Calculated properties

Calculations on LaIrIn5 [P4/mmm, No. 123] (under biaxial strain of +1.6% in the (001) plane, other dimensions fixed) with PET-MAD-S 1.6 (machine-learned potential) yield an E_strain of 5.408 meV per atom and a mean in-plane stress σ_∥ (positive = tensile) of 2.185 GPa. With MACE-MPA-0 (machine-learned potential), we obtain for ZnHg3SeTe3 [P4/mmm, No. 123] a Voigt–Reuss–Hill shear modulus of 16.09 GPa, a Young's modulus (Voigt–Reuss–Hill average) of 43.36 GPa, a C11 of 76.20 GPa, a C12 of 36.69 GPa, a C13 of 33.82 GPa and a C33 of 67.82 GPa. Calculations on Pb3STe2 [I4/mmm, No. 139] with MACE-MPA-0 (machine-learned potential) yield a C44 of 12.22 GPa, a Poisson's ratio ν_H in the Hill approximation of 0.281, a longitudinal acoustic velocity (polycrystalline average) of 2.903 km/s, a shear sound speed (polycrystalline) of 1.603 km/s and a θ_D from elastic constants of 166.1 K. Calculations on Ta2Al3C4 [P63/mmc, No. 194] with PET-OMAD-S (machine-learned potential) yield a lowest Γ-point phonon frequency excluding acoustic modes (imaginary reported as negative) of 52.06 cm-1. With PET-OMAD-S (machine-learned potential), we obtain for KCuTiN2 [P-4m2, No. 115] ((001) in-plane biaxial strain of +0.5%) (remark: without LO-TO splitting) a top zone-centre optical mode of 537 cm-1. With GFN1-xTB (tight binding), we obtain for SiGe [R-3m, No. 166] (uniaxial [11-20] strain of +2%) (remark: without LO-TO splitting) a top zone-centre optical mode of 388 cm-1. When Si0.5Ge0.5 (diamond-type random alloy, Fd-3m) is measured, the highest zone-centre phonon is 490 cm⁻¹ (film, 300 K, Raman scattering). With DFT (PBE), we obtain for a sheet of P (in-plane strain: +0.8%, biaxial) a lowest Γ-point phonon frequency excluding acoustic modes (imaginary reported as negative) of 143.0 cm-1. Calculations on LiMnAsO4 [Pnma, No. 62] with DFT (PBE) (remark: not the ground state) yield a magnetization M of 0.7 μB per atom.